{"compound": "SnSiO4", "space_group": "Pmn21", "system": "+1.2% biaxial strain in the (001) plane", "method": "DFT (PBE)", "cell volume per atom [A^3/atom]": 10.4}
{"compound": "ScAuO₂", "space_group": "No. 166", "method": "DFT (PBEsol)", "remark": "doubtful", "CBM effective mass [mₑ]": 0.36}
{"compound": "WMo2N3", "space_group": "C2/m", "system": "-2.4% uniaxial strain along [001]", "method": "SevenNet-0 (machine-learned potential)", "strain energy [meV/atom]": 12.22, "tension-positive uniaxial stress [GPa]": -15.18}
{"compound": "NiPtRu₃Si₅", "space_group": "No. 99", "method": "optB86b-vdW", "calculated band-gap energy [eV]": 0.00}
{"compound": "SnRbCsI₆", "space_group": "No. 129", "method": "DFT (PBEsol)", "heat of formation [eV per atom]": -1.10}
{"compound": "Cs3Rb5MnO6", "space_group": "Cc", "method": "DFT (r2SCAN)", "maximum atom-resolved spin moment [Bohr magnetons]": 2.720}
{"compound": "Na₂O", "space_group": "No. 224", "system": "in the Ag₂O lattice", "method": "DFT (PBEsol)", "calculated band-gap energy [eV]": 0.79}
{"compound": "TiO2(B)", "space_group": "C2/m", "method": "GFN1-xTB (tight binding)", "energy relative to the Pbca phase [meV/atom]": -5.39}
{"compound": "Zr₃Mg", "space_group": "No. 221", "method": "PET-OMat-S (machine-learned potential)", "polycrystalline shear modulus in the Voigt-Reuss-Hill approximation [GPa]": 36.04, "aggregate Young's modulus Y (VRH) [GPa]": 92.53, "elastic stiffness constant C11 [GPa]": 108.4, "elastic stiffness constant C12 [GPa]": 52.83, "elastic stiffness constant C44 [GPa]": 42.87}
{"compound": "GaBAs₂", "space_group": "No. 115", "method": "GW (G₀W₀@PBE)", "calculated minimum vertical band gap [eV]": 1.240}
{"compound": "VNdO₃", "space_group": "No. 221", "system": "at a pressure of 1.5 GPa", "method": "DFT (PBEsol)", "cell volume per atom [A^3/atom]": 10.9, "experimental value": "VNdO3 (Pm-3m) at ambient pressure: volume 11.77 Å³/atom (diffraction)"}
{"compound": "SnCd₂MgO₄", "space_group": "No. 38", "system": "+1% uniaxial strain parallel to [010]", "method": "optB86b-vdW", "hole effective mass (harmonic mean over directions) [mₑ]": 0.673}